orthorhombic Mo2S3Te (space group Imm2) (+0.8% strain applied along the [100] axis) was studied in PBE+D3(BJ), where its unit-cell parameter a equals 3.255 Å, its cell length b equals 25.62 Å, its lattice parameter c equals 5.543 Å, its density equals 5.972 g/cm^3, its mean NN distance equals 2.448 Å and its shortest S nearest-neighbour distance equals 2.384 Å. tetragonal lead(II) titanate (+1.6% strain applied along the [110] axis) was studied in r²SCAN, where its calculated bandgap equals 2.08 eV. Within PBE, Li4SnSiAs4 (space group Amm2) is found to have a cell volume per atom of 21.3 Å^3/atom. rhombohedral RuScAl2O6 (space group R3) was studied in PBEsol, where its net magnetic moment μ equals 0.10 μB per atom. monoclinic YGaAl2N4 (space group Cm) was studied in LAK, where its electron effective mass m* equals 0.27 m₀. Within r²SCAN, orthorhombic Sn7C (space group Amm2) is found to have an E_form of 0.44 eV/atom. Within AM05, hexagonal Ga3V3N8 (space group P-6) (-1.5% strain applied along the [0001] axis) (remark: doubtful) is found to have an electronic DOS in a window of about ±0.4 eV centered on the Fermi energy of 0.153 states/eV per atom. Within PBEsol, orthorhombic ZrW2N3 (space group Immm) is found to have a cell volume per atom of 10.6 Å^3/atom. orthorhombic K2PdAs2 (space group Cmcm) was studied in PBE, where its density equals 3.792 g/cm^3, its mean NN distance equals 2.847 Å, its unit-cell parameter a equals 6.588 Å, its cell length b equals 14.59 Å, its lattice parameter c equals 6.098 Å and its mean distance between the K site and its first-shell neighbors equals 3.703 Å. In the lab, K2PdAs2 (Cmcm) shows a = 6.536, b = 14.121, c = 6.025 Å (on the paper's own axes). trigonal Ga5In3N8 (space group P3m1) was studied in PBE, where its electron effective mass m* equals 0.06 m₀. rhombohedral AgBiSbI (space group R3m) was studied in MACE-MPA-0+D3(BJ) (machine-learned potential), where its cell volume per atom equals 31.2 Å^3/atom. Within PBE0, triclinic TiSi2GeO8 (space group P-1) (12 GPa) is found to have a calculated bandgap of 4.33 eV.